Computed values

[DFT-PBEsol] lambda-ditantalum pentoxide, pressure: 10 GPa: theoretical E_g^dir = 2.170 eV [measured: Ta2O5 (Amm2) at ambient pressure: band gap = 4.0 eV (powder, diffuse reflectance)]
[DFT-PBEsol] Mg2LaTe3F [P-6m2]: theoretical E_g^dir = 1.394 eV
[PBE+D3] CdHgBr4 [P-4m2], ε_biax = +2% in the (001) plane, all other strains zero: theoretical E_g^dir = 1.688 eV
[DFT (r2SCAN)] Pb2SnTiO6 [P4/mmm]: theoretical E_g^dir = 2.181 eV
[B3PW91] Al2AsSb [P3m1], ε_biax = -3% in the (0001) plane, all other strains zero: theoretical E_g^dir = 1.593 eV
[HSE06@PBE] sphalerite zinc telluride: theoretical E_g^dir = 2.197 eV [measured: band gap = 2.28 eV (zincblende, 300 K)]
[DFT-PBE] Ba2TiSnO6 [P4/mmm], uniaxial strain ε = +2.4% along [001]: theoretical E_g^dir = 2.512 eV
[DFT-PBEsol] Li4AgBr5 [I4/mmm]: theoretical E_g^dir = 3.176 eV
[DFT-PBE] NaLiTa2O6 [R3], under uniaxial strain of +3% in the [1-100] direction, other dimensions fixed: theoretical E_g^dir = 3.163 eV
[GW (G0W0 from PBEsol)] Ga2PBr [R3m]: theoretical E_g^dir = 1.901 eV
[DFT-PBEsol] SnGeSe2, sheet, isotropic in-plane strain of +1.2% (remark: doubtful: the k-points may have missed a band edge, or a crossing of bands): theoretical E_g^dir = 1.297 eV
[DFT-PBEsol] Ga2InBN4 [Cm]: theoretical E_g^dir = 1.115 eV
[PBE0] rhombohedral BaTiO3 [R3m]: theoretical E_g^dir = 4.870 eV [measured: BaTiO3 (tetragonal, P4mm): smallest direct gap = 3.05 eV (single crystal, 298 K, from k^2 extrapolation, optical absorption edge)]
[WC] MoSeTe [R3m]: theoretical E_g^dir = 1.279 eV
[HSE06@PBE] CaMg2Bi2 [P-3m1], uniaxial strain ε = +1.5% along [0001]: theoretical E_g^dir = 1.180 eV
[GW (G0W0 from PBE)] wurtzite cadmium(II) selenide [P6_3mc]: theoretical E_g^dir = 1.309 eV [measured: band gap = 1.74 eV (300 K)]
[HSE06@PBE] Ga4AlBN6 [Cm]: theoretical E_g^dir = 3.826 eV
[GLLB-SC] WMoS4, sheet, -0.75% in-plane uniaxial strain perpendicular to the shortest lattice vector: theoretical E_g^dir = 2.514 eV
[DFT-PBE] GeSi3O8 [P2/m]: theoretical E_g^dir = 3.516 eV
[HSE06@PBE] CdS [P63mc], started as P63mc: theoretical E_g^dir = 2.013 eV [measured: CdS (sphalerite, F-43m): band gap = 2.42 eV (298 K)]
[HSE06@PBE] CdZnTe2 [R3m], shear strain of +1.2% between the [1-100] and [0001] directions: theoretical E_g^dir = 1.518 eV
[DFT (LDA)] W2Mo2STe7 [Pm], under uniaxial strain of +2% in the [100] direction, other dimensions fixed: theoretical E_g^dir = 0.695 eV
[hybrid DFT (HSE06)] CaPbHf2O6 [P4/mmm]: theoretical E_g^dir = 4.177 eV
[PBE0] Y4Sb2Te3 [P-43m]: theoretical E_g^dir = 1.136 eV
[HSE06@PBE] PbHfO3 (lead hafnium oxide) [Pnma]: theoretical E_g^dir = 3.735 eV [measured: PbHfO3 (perovskite, Pbam): band gap = 3.4 eV (optical measurement)]
[PBE0@PBE] MgZn2O3 [Cmc21], -3% uniaxial strain along [010]: theoretical E_g^dir = 4.039 eV [measured: MgZn2O3 (alloy, P63mc): band gap = 3.99 eV (film, optical transmission)]
[hybrid DFT (HSE06)] La2Zr2O7 (lanthanum zirconium oxide) [Fd-3m]: theoretical E_g^dir = 5.532 eV
[DFT (r2SCAN)] Cd2Zn3S3Se2 [R3m], uniaxial strain ε = +1.5% along [0001]: theoretical E_g^dir = 1.659 eV
[DFT (LDA)] SrCu2O2 [I41/amd], +3% biaxial strain in the (001) plane, other dimensions held: theoretical E_g^dir = 1.869 eV [measured: SrCu2O2 (I41/amd): band gap = 3.2 eV (p-type)]
[PBE0@PBE] WMo3S6Se2 [Cm], pressure: 6 GPa: theoretical E_g^dir = 2.545 eV
[DFT (LDA)] In5Al3N8 [C2/m], +1% biaxial strain in the (010) plane, other dimensions held: theoretical E_g^dir = 1.056 eV
[rVV10] HfSSe [P2/m], ε_biax = +2.25% in the (100) plane, all other strains zero: theoretical E_g^dir = 0.795 eV